formula; space group; system; method; remark; electron affinity [eV]; experiment
B1 KBr; -; (001) face, 9.8 Å thick film; PBEsol+D3(BJ); -; 0.8; KBr (Fm-3m): electron affinity 0.9 eV (published photoelectric threshold minus luminescence-excitation gap)
AlGeTe3; -; point defect V_Te⁰ in a sheet, 40 atoms per supercell; HSE06; -; 3.9; -
orthorhombic AlVO4; Cmcm, No. 63; (110) face, 9.1 Å thick film; r2SCAN-L; -; 6.4; -
AgGaTe2; P21/c; (010) surface, 4.1 Å film; LDA; -; 3.8; -
hexagonal BaHfAs2; P63/mmc, No. 194; (11-20) face, 4.0 Å thick film; PBEsol; -; 3.1; -
trigonal SrPb2Te3; P-3m1, No. 164; (11-20) face, 9.2 Å thick film; HLE16; -; 3.5; -
MgPbS2; R-3m; (11-20) surface, 9.7 Å film; LDA; -; 4.0; -
trigonal Mg2PbS3; P-3m1, No. 164; (11-20) face, 5.7 Å thick film; HISS; -; 4.0; -
rhombohedral InGa3BP5; R3m, No. 160; (11-20) face, 7.6 Å thick film; rev-vdW-DF2; -; 4.3; -
tetragonal KGdTe4; P4/nbm, No. 125; (100) face, 13.5 Å thick film; HSE06; -; 3.6; -
monoclinic BaAgInP2; C2/m, No. 12; (110) face, 8.1 Å thick film; PBEsol; -; 2.6; -
Mo2SSe2Te; -; point defect Sb_Te in a sheet, with 12.5% antimony; HSE06; doubtful; 5.0; -
rhombohedral Hg2Zn3SeTe4; R3m, No. 160; (11-20) face, 6.5 Å thick film; HISS; -; 3.7; -
tetragonal ThNAt; P4/nmm, No. 129; free-standing 2D crystal, 3L; HSE06+D3(BJ); -; 2.5; -
CdZn2S3; Cc; (010) surface, 5.9 Å film; PBEsol+D3(BJ); -; 3.8; -
rhombohedral CsIBr2; R-3m, No. 166; (10-10) face, 14.8 Å thick film; r2SCAN; -; 4.0; -